DFT results

Measurements on Zn2MgO3 (alloy, P63mc) find a band gap of 3.99 eV (film, optical transmission). orthorhombic Zn2MgO3 (Imm2) (at 20 GPa) was studied in DFT (r2SCAN), where its calculated band gap E_g equals 2.26 eV.
monoclinic TaNb2TiC4 (P2/m) was studied in PET-MAD-S 1.6 (machine-learned potential), where its ΔE_f equals -0.82 eV per atom.
Within DFT-PBEsol, VN (P63/mmc) (-1% biaxial strain in the (0001) plane) is found to have a lowest optical phonon frequency at Γ (imaginary shown as negative) of 268.3 cm⁻¹.
Experiment gives TiPbO3 (tetragonal perovskite, P4mm) at ambient pressure a bulk modulus of 82.4 GPa (powder, 298 K, Birch-Murnaghan fit, K0' fixed at 4, diamond-anvil X-ray diffraction). Within revTPSS, cubic TiPbO3 (Pm-3m) (at 5 GPa) is found to have a B_0 of 213 GPa.
Within DFT-PBE, HfWTi2O8 (Pm) (+0.5% biaxial strain in the (001) plane) (remark: doubtful) is found to have a density of states N(E) averaged over approximately E_F ± 0.4 eV of 0.424 states/eV per atom.
Within PBEsol+D3(BJ), monoclinic ordered AlSe0.5S0.5 (Cm) is found to have a reciprocal of the direction-averaged inverse hole effective mass of 0.433 m_e.
Sn2Ge3Si3 (Cm) was studied in DFT-PBEsol, where its volume per atom equals 24.2 Å3/atom.
Within DFT (r2SCAN), hexagonal AlYO3 (P6_3/mmc) (on the lattice of InAlO3) is found to have a calculated band gap E_g of 4.94 eV.
tetragonal CoTiSr2O6 (P4/mmm) was studied in CHGNet 0.3.0 (machine-learned potential), where its elastic modulus C11 equals 166.6 GPa, its elastic modulus C12 equals 27.99 GPa, its elastic modulus C13 equals 75.37 GPa, its elastic modulus C33 equals 159.1 GPa and its elastic modulus C44 equals 62.80 GPa.
Sn5MgSe6 (P4mm) was studied in r2SCAN+rVV10, where its theoretical density equals 5.454 g/cm3, its mean NN distance equals 2.779 angstrom, its cell length a equals 5.124 angstrom, its unit-cell edge length c equals 12.66 angstrom and its avg. NN distance at the Se site (4 neighbors) equals 2.812 angstrom.
Within SevenNet-0 (machine-learned potential), AuCuSn2 (P-3m1) is found to have a volume per atom of 21.3 Å3/atom.
AgCuIn (Cm) was studied in DFT-PBEsol, where its density of states N(E) averaged over approximately E_F ± 0.4 eV equals 0.230 states/eV per atom.
Within GLLB-SC, monoclinic NbTaO5 (Pm) (-0.75% uniaxial strain along [100]) (remark: doubtful) is found to have a reciprocal of the direction-averaged inverse hole effective mass of 2.332 m_e.
As measured, unstrained GeO2 (tetragonal, P42/mnm) has a = 4.396, c = 2.863 Å and a density of 6.24 g/cm³. rutile GeO2 (+0.75% biaxial strain in the (110) plane) was studied in DFT-PBE, where its cell length a equals 4.501 angstrom, its unit-cell edge length c equals 2.928 angstrom, its theoretical density equals 5.858 g/cm3, its mean NN distance equals 1.909 angstrom, its min. O–1NN distance equals 1.906 angstrom and its maximum distance from O to its first-shell neighbors equals 1.967 angstrom.
orthorhombic Fe5Y8B12 (Imm2) was studied in DFT-PBE, where its ΔE_f equals -0.20 eV per atom.
Within DFT (r2SCAN), hexagonal NbSiC2 (P6_3mc) is found to have a volume per atom of 12.3 Å3/atom.
Within CHGNet 0.3.0+D3(BJ) (machine-learned potential), cubic SnBaO3 (Pm-3m) (-1% uniaxial strain along [001]) is found to have an E_strained − E_unstrained of 0.958 meV atom⁻¹ and a uniaxial normal stress (compression negative) of -2.171 GPa.
In the lab, InN (F-43m) shows a highest zone-centre phonon of 457 cm⁻¹ (film, Raman scattering). cubic InN (F-43m) was studied in DFT-PBEsol (remark: without LO-TO splitting), where its highest-frequency Γ mode without LO–TO splitting equals 456 cm⁻¹.
Within DFT (r2SCAN), tetragonal CoAgCaAs2 (I-4m2) (-1.5% biaxial strain in the (001) plane, other dimensions held) is found to have a density of states N(E) averaged over approximately E_F ± 0.4 eV of 0.443 states/eV per atom and a largest local magnetic moment (spin contribution) of 1.691 μB.
trigonal Sn2SrSi2 (P-3m1) (+0.75% uniaxial strain along [0001]) was studied in DFT-PBE (remark: doubtful), where its density of states N(E) averaged over approximately E_F ± 0.2 eV equals 0.270 states/eV per atom.
orthorhombic SVO4F (Pnma) was studied in DFT (r2SCAN), where its magnetic moment equals 0.29 μ_B/atom.
Within DFT-PBEsol, monoclinic ScInCu2O4 (P2/m) is found to have a Θ_D (elastic) of 376.8 K.
Within DFT-PBE, monoclinic ordered Mg0.25Zn0.75O (Cm) is found to have an average electron effective mass of 0.21 m_e.
Within r2SCAN+D3(BJ), In4Se3S (P3m1) (remark: doubtful) is found to have a theoretical density of 5.249 g/cm3.
Within SevenNet-l3i5 (machine-learned potential), monoclinic AlBN2 (C2/m) (remark: doubtful: it includes the strain energy of another functional's geometry) is found to have a ΔE_f of -0.84 eV per atom.
Within Stillinger-Weber (force field), a 2D slab of WSTe (+1% biaxial strain in its plane) (remark: without LO-TO splitting) is found to have a highest-frequency Γ mode without LO–TO splitting of 484 cm⁻¹.
orthorhombic ordered ZnS0.25Se0.25Te0.5 (Amm2) was studied in DFT-PBEsol, where its reciprocal of the direction-averaged inverse hole effective mass equals 0.202 m_e.
HfNbTiN3 (Imm2) was studied in vdW-DF-C09, where its density of states N(E) averaged over approximately E_F ± 0.2 eV equals 0.365 states/eV per atom.
Within WC+SOC, orthorhombic TiWSi2 (Pmc2_1) is found to have a density of states N(E) averaged over approximately E_F ± 0.2 eV of 0.716 states/eV per atom.
Within DFT-PBE, CaCdZnS3 (P3m1) (-2% biaxial strain in the (0001) plane) is found to have an E_strained − E_unstrained of 5.826 meV atom⁻¹ and a mean biaxial stress (tension positive) of -1.730 GPa.
Within PET-MAD-S 1.6 (machine-learned potential), HfZrVN3 (P3m1) is found to have a volume per atom of 10.8 Å3/atom.
Within DFT (r2SCAN), Cu3Au-type Ni3Pt (remark: doubtful) is found to have a mean Fermi velocity ⟨v_F⟩ of 2.647 10⁵ m/s.